Simulation summary

- rock-salt PbS, (001) surface, 15.0 Å film: DFT-r2SCAN (remark: doubtful: it includes the strain energy of another functional's geometry) specific surface energy 0.3 J/m2
- MgGaAlO4 (Imma), Sb substituting for Mg, 1 in 4: DFT-PBE unit-cell parameter a 5.835 Å, b lattice parameter 6.051 Å, cell parameter along the c axis 8.559 Å, average bond length at the dopant site (4 nearest neighbors) 2.210 Å, relative variation of the volume per atom 5.179 %
- AsSbI6 (R3): PBEsol+D3(BJ) calculated E_gap 1.8 eV
- CdCs₂F₄ (I4/mmm), (001) surface, 14.9 Å film: DFT-HSE06 calculated minimum direct energy gap 6.523 eV
- alpha-TiNI (Pmmn), sheet, 1 layer: PBE+D3(BJ) cleavage energy 0.3 J/m2
- Al6SbAs5 (P31m), (10-10) surface, 18.3 Å film: SCAN ionization energy 5.4 eV
- AlNbO4 (Pbcn), (010) surface, 5.6 Å film: DFT-PBEsol specific surface energy 0.8 J/m2
- P2S3 (P-1), sheet, 1 layer: PBE+D3(BJ) electron affinity 3.4 eV
- WTiO₅ (Pmn2₁), (100) surface, 3.8 Å film: DFT-PBE ionization energy 6.6 eV
- Al₃As₂Sb (P3m1), neutral As vacancy (site 1 of 4), 36-atom cell: DFT-PBE (remark: doubtful) net spin magnetic moment per cell 0.251 Bohr magnetons, largest local magnetic moment (spin contribution) 0.016 Bohr magnetons
- Hf2ZrS5Se (Cm): PBE+D3(BJ) direction-averaged hole mass m_h (harmonic mean) 0.642 m0, G_VRH 27.85 GPa, VRH-averaged elastic modulus E 67.45 GPa
- CoAs (Pnma), (010) surface, 6.9 Å film: PET-MAD-S 1.6 (machine-learned potential) specific surface energy 1.4 J/m2
- hexagonal K₃Sb, (0001) surface, 16.0 Å film: DFT-PBEsol calculated E_gap 0.5 eV [expt.: bulk K3Sb (α, P63/mmc): band gap = 1.1 eV]
- NbTa₅N₆ (P6̄2m), (101̄0) surface, 9.0 Å film: MACE-MPA-0 (machine-learned potential) specific surface energy 2.4 J/m2
- Mo₂WTa₂C₅ (P3m1), Fe substituting for W, 1 in 4: DFT-PBEsol unit-cell parameter a 2.934 Å, cell parameter along the c axis 14.14 Å, average bond length at the dopant site (6 nearest neighbors) 2.155 Å, relative variation of the volume per atom -1.044 %
- Sb, (0001)-cut slab, about 15 Å thick, with As for the outermost Sb: DFT (LDA) work function Φ 5.0 eV
- PbMg (Pmma): SevenNet-0 (machine-learned potential) atomic volume 27 Å^3/atom
- rutile MgF₂, (001) surface, 10.8 Å film: SevenNet-0 (machine-learned potential) specific surface energy 1.0 J/m2
- Ca₂BaSb₂ (P3̄m1), (112̄0) surface, 10.2 Å film: DFT-PBEsol ionization energy 3.4 eV
- Sn₂ZrHfS₈ (Pm), two-dimensional (2D) nanosheet, 1 layer: optB88-vdW ionization energy 6.8 eV
- Bi₂Pb₂Te₅ (P3̄m1), In substituting for Pb, 1 in 8: r2SCAN+rVV10 unit-cell parameter a 4.455 Å, cell parameter along the c axis 18.28 Å, average bond length at the dopant site (3 nearest neighbors) 2.879 Å, relative variation of the volume per atom -0.846 %
- ordered AlP₀.₄As₀.₆ (R3m): DFT-r2SCAN calculated largest eigenvalue gap in the neighborhood of the Fermi level 1.662 eV, calculated energy gap between occupied and unoccupied states 1.662 eV
- ReSSe (P1̄), two-dimensional (2D) nanosheet, 2 layers: rev-vdW-DF2 ionization energy 5.4 eV
- ordered Hf₀.₅Ti₀.₅O₂ (Pc), neutral H interstitial defect, 24-atom cell, from the pure elements: TPSS (remark: doubtful: it includes the strain energy of another functional's geometry) formation enthalpy 1.2 eV
- wurtzite InP (P63mc), (10-10) surface, 14.4 Å film: DFT-HSE06 calculated minimum direct energy gap 1.721 eV [expt.: InP (P63mc): band gap = 1.42 eV (nanostructure, 300 K, photoluminescence)]
- CoP, (100)-cut slab, about 8 Å thick: rSCAN calculated E_gap 0.0 eV
- Zr10AlGaSn6 (P-31m): rVV10 (remark: doubtful: it includes the strain energy of another functional's geometry) energy relative to the composition-weighted average of Zr₅AlSn₃ and Zr₅GaSn₃ in their P63/mcm forms 0.915 meV atom⁻¹
- Zn₂Ag₄Si₂S₇O (P1): DFT-r2SCAN enthalpy of formation -0.7 eV atom⁻¹
- ordered Mg₀.₅Hg₀.₅S (R3m), N substituting for S (next to 1 Hg and 3 Mg), under +1.5% of biaxial strain in the (0001) plane ({111} on the underlying cubic axes), 7.14% N: DFT-PBEsol unit-cell parameter a 4.158 Å, cell parameter along the c axis 19.14 Å, average bond length at the dopant site (4 nearest neighbors) 2.087 Å, relative variation of the volume per atom -1.815 %
- fcc Au, (111) surface, 9.4 Å film: MS2 work function Φ 5.2 eV [expt.: work function = 5.3 eV (single crystal, (111) face)]
- TiHf₂SiO₈ (Imm2): SevenNet-l3i5 (machine-learned potential) enthalpy of formation -3.1 eV atom⁻¹
- rock-salt ZrN (Fm-3m), (001) surface, 6.9 Å film: DFT-PBE specific surface energy 1.4 J/m2